Computed values

compound; symmetry; expt.; theory; result
LaCoGe2(001) surface; Cmcm; -; r2SCAN; workfunction 3.82 eV
Hf4MoGe3(111) surface; I4/mcm; -; r2SCAN; workfunction 4.09 eV
Sr2Ta2O7; Fd-3m; -; r²SCAN+rVV10; "crystal density 7.22 g/cm^3; signed distance to the hull of all other phases (positive above) 53 meV atom⁻¹; cohesion energy 7.01 eV atom⁻¹"
Mg2AsBr; I-42d; -; r2SCAN; "crystal density 2.97 g/cm^3; signed distance to the hull of all other phases (positive above) 171 meV atom⁻¹; cohesion energy 2.87 eV atom⁻¹"
Cu2BeSnS4; I-42m; -; r2SCAN; cell volume per atom 18.3 A^3/atom
NaSrCdInS4; P2/m; -; r²SCAN+rVV10; E_form -1.34 eV atom⁻¹
W2Ru5GeB2; P4/mbm; -; r2SCAN; "crystal density 12.99 g/cm^3; signed distance to the hull of all other phases (positive above) -50 meV atom⁻¹; cohesion energy 6.65 eV atom⁻¹; N(EF) 0.39 per eV per atom"
CsSc2Si2Te2(01-11) surface; P-3m1; -; r2SCAN; workfunction 4.05 eV
MgNiIr5CdB2; Cmmm; -; HSE06; E_form -0.36 eV atom⁻¹
Y5ZrN6; C2/m; -; r2SCAN; E_form -1.98 eV atom⁻¹
CsMgScSe2S; P21/m; -; HSE06; "theoretical Eg (direct) 3.00 eV; theoretical SOC-corrected band gap 2.94 eV"
V3Mn5Si16; C2/m; -; r2SCAN; cell volume per atom 11.7 A^3/atom
zinc blende cobaltous oxide; F-43m; CoO (NaCl type): ordered moment 3.8 μB (for Co, low temperature, type 2 structure, moment 11.5 deg from [001], neutron diffraction); r²SCAN+U+rVV10; "maximum local magnetic moment 2.43 μ_B; magnetization 0.00 T; ferromagnetic stabilization energy relative to the lowest competing magnetic order -95.2 meV per magnetic atom"
Th4Ge3Bi(100) surface; Pm-3m; -; r2SCAN; r2SCAN-calculated energy of nondissociative adsorption of NH3 -1.04 eV
K2MoO4; Fd-3m; K2MoO4 (C2/m): volume 18.21 Å³/atom (diffraction); r2SCAN; cell volume per atom 17.4 A^3/atom
LuO(OH) (lutetium oxide hydroxide); Pnma; -; r2SCAN; cell volume per atom 12.6 A^3/atom